DFT results

Q: What does r2SCAN give for CoNi₂Ga in P4/mmm, No. 123 (-3% biaxial strain in the (001) plane)?
A: The net magnetic moment is 0.5 μB per atom.

Task: estimate the optB86b-vdW result for C₈H₆O₄S₂W in P1̄, No. 2 (at 3 GPa).
Answer: hole mass (harmonic mean over directions) 3.477 m_e

Q: What does PBEsol give for 1T-PtSe₂ in P3̄m1, No. 164?
A: The formation energy is -0.4 eV per atom.

Q: What does rVV10 give for C₆H₉N₃S₂ in P2₁, No. 4?
A: The lowest optical phonon at the zone centre (negative if imaginary) is 23.32 cm⁻¹.

Task: estimate the MACE-MPA-0 (machine-learned potential) result for InAs in P6₃/mmc, No. 194.
Answer: bulk modulus 58 GPa
When InAs (F-43m) is measured, the bulk modulus is 57.9 GPa (from measured elastic constants).

Task: estimate the B3LYP result for NaLaTi₂O₆ in P4/mmm, No. 123 (at 5 GPa).
Answer: theoretical smallest direct gap 3.974 eV

Q: What does rev-vdW-DF2 give for 3R graphite (C) (+2% uniaxial strain along [0001])?
A: The energy relative to the unstrained cell is 0.319 meV/atom and the uniaxial stress, positive in tension is 0.710 GPa.

Q: What does PET-MAD-S 1.6 (machine-learned potential) give for Ge₇S₆Se in R3̄, No. 148?
A: The formation energy is -0.2 eV per atom.

Task: estimate the r2SCAN result for UMn₂Ge₂ in I4/mmm, No. 139.
Answer: spin polarisation near the Fermi level 48.16 % and largest spin moment on one atom 3.807 μB

Task: estimate the HSE06 result for C₄H₇BrClNS₂ in Cc, No. 9.
Answer: theoretical band gap 3.5 eV

Q: What does PBEsol give for Mn₂NiAl₂B₂ in Cmmm, No. 65?
A: The density of states within about 0.2 eV of the Fermi level is 0.488 states/eV per atom, the spin polarisation near the Fermi level is 2.71 % and the largest spin moment on one atom is 0.098 μB.

Task: estimate the PBEsol result for Ni₂Pd₄Ge₃ in Amm2, No. 38 (+2% biaxial strain in the (001) plane).
Answer: density of states within about 0.2 eV of the Fermi level 0.330 states/eV per atom, energy relative to the unstrained cell 5.437 meV/atom and mean in-plane stress, positive in tension 3.317 GPa